Formula & Symmetry & System & Theory & Average volume per atom [A^3/atom] & expt. \\
\hline
cadmium telluride & - & - & PET-OMAD-S (machine-learned potential) & 34.3 & volume 34.01 Å³/atom (diffraction) \\
anti-Ruddlesden-Popper Ca4Sb2O & I4/mmm & - & PBE & 26.0 & volume 25.53 Å³/atom (diffraction) \\
SnSi5C6 & P3m1 & - & r2SCAN & 11.2 & - \\
InGaS2 & P-6m2 & +1.5% uniaxial strain along [0001] & PBE+D3 & 24.8 & - \\
ZrBeSi & P63/mmc & +0.75% biaxial strain in the (10-10) plane & r2SCAN & 14.7 & - \\
ordered Hg0.5Zn0.5S & P3m1 & pressurized to 3 GPa & Stillinger-Weber (force field) & 21.6 & - \\
CsCrP2Se7 & C2 & pressurized to 2 GPa & PET-OMat-S (machine-learned potential) & 27.6 & - \\
SrFeO2 & P4/mmm & +2.4% biaxial strain in the (001) plane & PBEsol & 13.2 & unstrained SrFeO2 (P4/mmm): volume 13.84 Å³/atom (diffraction) \\
molybdenum disulphide & Pa-3 & pressurized to 1.5 GPa & rev-vdW-DF2 & 17.1 & MoS2 (R3m) at ambient pressure: volume 17.61 Å³/atom (diffraction) \\
CsCl-type CaHg & Pm-3m & - & PBEsol & 25.8 & - \\
Ta3CN2 & Amm2 & - & PBE & 11.8 & - \\
Ga3ScO6 & Cm & biaxially strained by -1.2% in the (001) plane & PBEsol & 11.0 & - \\
forsterite (magnesium orthosilicate) & - & pressurized to 1.5 GPa & PBEsol & 10.2 & Mg2SiO4 (Pnma) at ambient pressure: volume 10.37 Å³/atom (298 K, diffraction) \\
TaMoCo6 & P-6m2 & biaxially strained by -0.75% in the (0001) plane & PET-OMat-S (machine-learned potential) & 11.6 & - \\
Mg2SnZnO4 & I4mm & pressurized to 6 GPa & r2SCAN & 11.0 & - \\
CdZn5S5Te & P3m1 & - & PBE & 22.4 & - \\
Zn2SnGeO6 & R3 & biaxially strained by +1.6% in the (10-10) plane & SevenNet-0 (machine-learned potential) & 11.0 & - \\
Zn4SSe3 & P4/mmm & - & r2SCAN & 18.2 & - \\
Ga4PBi2Sb & I-42m & pressurized to 1 GPa & PET-MAD-S 1.6+D3(BJ) (machine-learned potential) & 26.9 & - \\
LuCo3B2 & P6/mmm & - & PBE & 10.6 & volume 10.77 Å³/atom (diffraction) \\
ordered Sn0.125Si0.875C & P3m1 & uniaxial strain ε = -1.5% along [11-20] & SevenNet-l3i5 (machine-learned potential) & 11.1 & - \\
ZrSSe & P63mc & - & PBE+D3(BJ) & 23.5 & - \\
Ba2LaCu3O7 & Pmmm & -1.5% biaxial strain in the (001) plane & PET-OMAD-S (machine-learned potential) & 13.4 & - \\
BaPbTi2O6 & Amm2 & - & PBE & 13.3 & - \\